FeCo$_{2}$Al$_{8}$ in Immm was studied in r²SCAN (remark: not the ground state), where its lattice constant a equals 3.936 Å, its lattice constant b equals 7.058 Å and its lattice constant c equals 10.69 Å. Within HSE06, an arsenic-for-oxygen substitution (site 3 of 3) in BaHfP$_{2}$O$_{8}$ in C2/m (substitution level 1/32) is found to have a lattice constant a of 8.719 Å, a lattice constant b of 5.346 Å, a lattice constant c of 8.044 Å, a mean distance from the doped site to its nearest neighbour of 2.221 Å and a change in volume per atom of 3.427 %. Within r²SCAN, Pd2TeSe6 in P-31m is found to have a lattice constant a of 6.650 Å, a lattice constant c of 5.179 Å, a density of 6.816 g/cm³, a mean distance to the nearest neighbour of 2.591 Å and a shortest distance between two atoms of 2.567 Å. Within r²SCAN, Pd$_{3}$TlH in Pm$\bar{3}$m is found to have a lattice constant a of 4.097 Å. Experiment gives Pd3TlH (Pm-3m) a = 4.063 Å (X-ray and neutron powder diffraction). Pb2CdSTe2 in P-3m1 was studied in r²SCAN, where its lattice constant a equals 4.389 Å and its lattice constant c equals 10.67 Å. Within r²SCAN, MgCd$_{3}$HgTe$_{5}$ in R3m is found to have a lattice constant a of 4.631 Å and a lattice constant c of 56.56 Å. Within r²SCAN, YSc$_{6}$Se$_{7}$S in P$\bar{4}$m2 (intermediate defect pair) is found to have a lattice constant a of 7.692 Å, a lattice constant c of 10.87 Å and a shortest distance between the two S atoms of 5.436 Å. A sodium-for-aluminum substitution in Cu$_{3}$Al in Pmmn (doped with 25% sodium) was studied in r²SCAN, where its lattice constant a equals 4.242 Å, its lattice constant b equals 5.207 Å, its lattice constant c equals 4.495 Å, its mean distance from the doped site to its 12 nearest neighbours equals 2.667 Å and its change in volume per atom equals 3.069 %.